First-principles data

1. orthorhombic Au$_{4}$Pd$_{3}$ (space group Immm): DFT-PBEsol bulk modulus 189 GPa
2. hexagonal Mg$_{3}$RuPd$_{2}$Sn$_{3}$ (space group P$\bar{6}$2m), Bi$_{\mathrm{Sn}}$, 1/9 substitution: HSEsol density of states within about 0.4 eV of the Fermi level 0.320 states/eV per atom
3. K2Ca2PAs (space group P4mm), neutral Ca vacancy, 24-atom cell: DFT-HSE06 computed widest gap near the Fermi level 1.119 eV, computed gap between filled and empty levels 0.000 eV, net spin moment of the cell 2 μB, largest spin moment on one atom 0.218 μB
4. orthorhombic Bi$_{2}$S$_{2}$Se (space group Immm): revTPSS (remark: doubtful: it includes the strain energy of another functional's geometry) formation energy -0.36 eV per atom
5. Sc6Zr3SO2 (space group C2/m): DFT-r2SCAN transverse speed of sound in a polycrystal 3.125 km/s, elastic Debye temperature 388.8 K
6. tetragonal Sr$_{2}$Zn$_{4}$AlGe$_{3}$ (space group P$\bar{4}$m2): DFT (LDA) density of states within about 0.4 eV of the Fermi level 0.241 states/eV per atom
7. VCo3 (space group Pm-3m), Ag substituting for Co, 1 in 24: optPBE-vdW substitution energy 1.99 eV
8. In3Ga2As2Sb3 (space group I-4m2), (100) surface, 6.6 Å film: DFT-PBEsol (remark: doubtful) work function 4.55 eV
9. cubic Sr$_{2}$RuH$_{6}$ (space group Fm$\bar{3}$m): DFT-PBEsol volume 11.8 Å³ per atom [measured: volume 12.19 Å³/atom (diffraction)]
10. monoclinic La$_{2}$Ag$_{2}$O$_{5}$ (space group C2/m), (100) slab, 12.3 Å thick film: DFT-HSE06 (remark: doubtful: it includes the strain energy of another functional's geometry) surface energy 0.60 J/m²
11. Ba2Mg4Sn3Sb (space group P-4m2), neutral Ba interstitial, 30-atom cell: BEEF-vdW density of states within about 0.4 eV of the Fermi level 0.227 states/eV per atom
12. cubic Mg$_{6}$TiO$_{8}$ (space group Fm$\bar{3}$m), Sb$_{\mathrm{Mg}}$, 1/24 substitution: DFT-HSE06 (remark: doubtful) net spin moment of the cell 1 μB
13. L12 Ni$_{3}$Ge, Rh$_{\mathrm{Ge}}$, 1/8 substitution: optPBE-vdW density of states within about 0.4 eV of the Fermi level 0.990 states/eV per atom
14. wolframite-type nickel(II) molybdate (space group P2/c), Re$_{\mathrm{Ni}}$, 1/4 substitution: DFT-r2SCAN (remark: not the ground state) lattice constant a 4.578 Å, lattice constant b 5.655 Å, lattice constant c 4.942 Å, mean distance from the doped site to its 6 nearest neighbours 1.993 Å, change in volume per atom 1.661 %
15. tetragonal CrRh$_{2}$Sn (space group P4/mmm), Ru$_{\mathrm{Rh}}$, 1/16 substitution: DFT-PBEsol lattice constant a 4.109 Å, lattice constant c 3.541 Å, mean distance from the doped site to its 12 nearest neighbours 2.770 Å, change in volume per atom -0.112 %
16. monoclinic zirconium disilicide (space group C2/c), Cd$_{\mathrm{Zr}}$, 1/10 substitution: DFT-HSE06 density of states within about 0.4 eV of the Fermi level 0.177 states/eV per atom
17. tetragonal Lu$_{2}$Cu$_{2}$In (space group P4/mbm), (100) slab, 3.6 Å thick film: DFT-r2SCAN work function 3.25 eV
18. Mg15Si (space group P-6m2), neutral Si interstitial, 48-atom cell: DFT-r2SCAN density of states within about 0.4 eV of the Fermi level 0.372 states/eV per atom
19. orthorhombic ordered ZrTe$_{0.5}$Se$_{0.5}$ (space group Pmc2$_{1}$): DFT-r2SCAN (remark: doubtful: the cell and its end members may not have kept one structure) energy of mixing from ZrTe and ZrSe in the Pnma structure 42.19 meV/atom
20. Ti4VPd3 (space group P4/mmm), (110) surface, 8.1 Å film: HSE12 computed band gap 0.00 eV
21. PbSbO2I (space group P21/m): MACE-MPA-0 (machine-learned potential) (remark: without LO-TO splitting) highest zone-center phonon frequency 538 cm⁻¹
22. monoclinic LiScAs$_{2}$O$_{7}$ (space group C2), neutral H$_{\mathrm{i}}$, 33-atom simulation cell, with respect to the elemental phases: DFT-PBEsol formation energy 0.70 eV
23. rhombohedral Y$_{2}$IrNi$_{3}$ (space group R$\bar{3}$m), Au$_{\mathrm{Ir}}$, 1/4 substitution: optB88-vdW (remark: doubtful: it includes the strain energy of another functional's geometry) substitution energy 0.42 eV
24. Pb7S2Te5 (space group P-1), Sb substituting for Pb (next to 6 Te), 1 in 14: OFR2 computed widest gap near the Fermi level 0.717 eV, computed gap between filled and empty levels 0.000 eV
25. MnAuGa2 (space group Pmma): DFT-PBEsol density of states within about 0.4 eV of the Fermi level 0.503 states/eV per atom, spin polarisation near the Fermi level -14.46 %, largest spin moment on one atom 2.457 μB
26. tetragonal KNaHgTe$_{2}$ (space group I$\bar{4}$m2): DD-RSH-CAM computed widest gap near the Fermi level 1.206 eV, computed gap between filled and empty levels 1.206 eV
27. tetragonal CuGa$_{3}$As$_{2}$Se$_{2}$ (space group P$\bar{4}$m2), Bi$_{\mathrm{As}}$, 1/8 substitution: DFT-HSE06 computed widest gap near the Fermi level 0.678 eV, computed gap between filled and empty levels 0.678 eV
28. monoclinic BaSr$_{4}$Ca$_{8}$ (space group C2/m), (100) slab, 18.9 Å thick film: DFT-r2SCAN surface energy 0.52 J/m²
29. AgInSe2 (space group Pna21), (100) surface, 14.6 Å film: DFT-PBEsol computed band gap 0.62 eV [measured: bulk AgInSe2 (chalcopyrite, I-42d): band gap 1.24 eV (300 K)]
30. rhombohedral Ta$_{4}$Mo$_{3}$ (space group R$\bar{3}$m), (0001) slab, 13.1 Å thick film: optB88-vdW density of states within about 0.2 eV of the Fermi level 0.858 states/eV per atom
31. orthorhombic BiSbTe (space group Pnma): DFT-r2SCAN lattice constant a 8.548 Å, lattice constant b 4.266 Å, lattice constant c 11.41 Å
32. monoclinic FeAs$_{4}$ (space group C2/m), (110) slab, 10.5 Å thick film: DFT-HSE06 computed band gap 0.51 eV